DFT results

Compound; Symmetry; Case; Theory; Remark; Calculated band gap [eV]; expt.
Mn2AlGe; I4mm; at the lattice parameters of Mn2GaGe; GGA-PBEsol; -; 0.00; -
Tl2CdF4; I4/mmm; at the lattice parameters of Tl2ZnF4; HSE; -; 4.57; -
Sr2Fe2OS2Br2; I4/mmm; -; HSE12; doubtful; 1.15; -
ordered Cd0.25Zn0.75S0.5Se0.5; Amm2; -; DD-RSH-CAM; -; 2.76; -
LiNCO; Cmcm; -; evGW0@r²SCAN; -; 8.13; -
Zr3BN; R-3; at the lattice parameters of Zr3CN; HISS; -; 0.00; -
Al4SiC4; P63mc; +0.75% biaxial strain in the (0001) plane; DD-PBE0; -; 1.96; unstrained Al4SiC4 (hexagonal wurtzite-type Al4SiC4, P63mc): band gap 2.5 eV (phase modulated spectroscopic ellipsometry)
Nb4Rh4Sn3Sb; P-43m; biaxial ε∥ = +1%, (111) plane; r²SCAN; -; 0.00; -
MgCdZnS3; P3m1; biaxial ε∥ = -1.2%, (0001) plane; MS2; -; 2.11; -
TiNbVBi; I4/mmm; biaxial ε∥ = +0.5%, (100) plane; GGA-PBEsol; -; 0.00; -
Sc2BiSbSe4Te2; Cm; -; r²SCAN-L; -; 0.94; -
BeHg3S4; I-42m; -; MS0; -; 0.78; -